DFT results

rVV10 gives SnSrO2 (Cmc2_1) a crystallographic density Dx of 5.637 g cm⁻³, a mean distance to the closest neighbouring atom of 2.240 Å, a lattice constant a of 5.061 Å, a lattice constant b of 5.218 Å, a cell length c of 10.63 Å and an average distance from the Sr site to its 4 nearest neighbors of 2.579 Å.
PBE+U gives V3CsSbO9 (Pmn2_1) a formation enthalpy of -2.3 eV per atom.
WC gives CuTiO2 (R-3m) a N(E) within ~0.2 eV of EF of 0.561 states/eV per atom and a Fermi velocity averaged over the Fermi surface of 3.045 10⁵ m/s.
HSE06@PBE predicts that In8Se5S3 (P3m1) has a theoretical energy band gap of 1.1 eV.
r²SCAN+rVV10 gives InMn2NaSe4 (I-42m) a net magnetic moment μ of 0.0 Bohr magnetons per atom.
LDA predicts that Ga2PAs (Cmm2) (-3% uniaxial deformation along [100]) has a theoretical energy band gap of 0.9 eV. In experiments on unstrained Ga2PAs (alloy, F-43m), the band gap is 2.0 eV (300 K).
optB86b-vdW gives rocksalt HfN (Fm-3m) a mean atomic volume of 12 Å3/atom. When it is measured, the volume is 11.53 Å³/atom (diffraction).
HSE06 predicts that TiHfSi2O8 (I-4m2) has a theoretical min. direct gap of 4.380 eV.
PET-OMAD-S (machine-learned potential) predicts that K2S3 (Pnma) has a softest optical mode frequency at q = 0 (negative if unstable) of 36.03 cm-1.
LDA predicts that LiPbAlBi2 (Pmmm) (+2.4% biaxial strain in the (001) plane) has a lattice constant a of 3.515 Å, a lattice constant b of 4.786 Å, a cell length c of 9.079 Å, a crystallographic density Dx of 7.166 g cm⁻³, a mean distance to the closest neighbouring atom of 2.880 Å and a minimum first-shell coordination distance d_min of Pb of 2.969 Å.
PBE predicts that Ni9Fe2Mn (P4/mmm) ((001) plane strained biaxially by +1%) has a net magnetic moment μ of 1.2 Bohr magnetons per atom.
LDA predicts that Li4ClI3 (P3m1) has a mean atomic volume of 27 Å3/atom.
PBE predicts that ReTi (Cmmm) has a mean atomic volume of 15 Å3/atom. When ReTi (Pm-3m) is measured, the volume is 15.16 Å³/atom (diffraction).
PBE gives beta-MoGe2 (I4/mmm) (+1% biaxial strain in the (001) plane) a mean atomic volume of 16 Å3/atom. When unstrained MoGe2 (Pnma) is measured, the volume is 15.65 Å³/atom (diffraction).
LDA predicts that Se (P3_121) has an electron band mass of 0.08 m_0.
LDA gives Ga3InSeS3 (P3m1) a formation enthalpy of -0.6 eV per atom.